First-principles data

Compound & Space group & Case & Theory & Remark & Calculated band-gap energy [eV] & experimental value \\
\hline
chalcopyrite copper indium diselenide & - & (001) plane strained biaxially by +2%, remaining dimensions unchanged & WC & - & 0.00 & unstrained CuInSe2 (chalcopyrite, I-42d): band gap = 1.04 eV (300 K) \\
Pb$_5$CdS$_6$ & Cmm2, No. 35 & in the unit cell of CdSn$_5$S$_6$ & HSE06@PBE & - & 0.48 & - \\
α-manganese(II) telluride & P6$_3$/mmc, No. 194 & uniaxial strain ε = +1% along [1-100] & DFT-PBEsol & - & 0.00 & MnTe (P63/mmc): band gap = 1.3 eV (roughly, an indirect gap, at liquid-helium temperature, on a bulk sample) \\
W$_2$V$_2$SSe$_7$ & P3m1, No. 156 & in the unit cell of Nb$_2$W$_2$SSe$_7$ & r2SCAN+D3(BJ)-ATM & - & 0.00 & - \\
NbLu$_3$O$_7$ & Cmmm, No. 65 & - & HSE06@PBE & - & 4.72 & NbLu3O7 (alloy, Fm-3m): band gap = 3.8 eV (absorption edge in optical transmission) \\
ordered Ge$_{0.75}$Si$_{0.25}$O$_2$ & P2, No. 3 & ε$_{biax}$ = +1% in the (001) plane & PBE0@PBE & - & 5.10 & - \\
PbGa$_2$ & P-3m1, No. 164 & in the unit cell of Al$_2$Pb & LAK & - & 0.00 & - \\
CdZnSeTe & P3m1, No. 156 & ε$_{biax}$ = -1% in the (11-20) plane & DFT-PBEsol & doubtful: the gap is so narrow that the bands may be crossed or inverted & 0.10 & - \\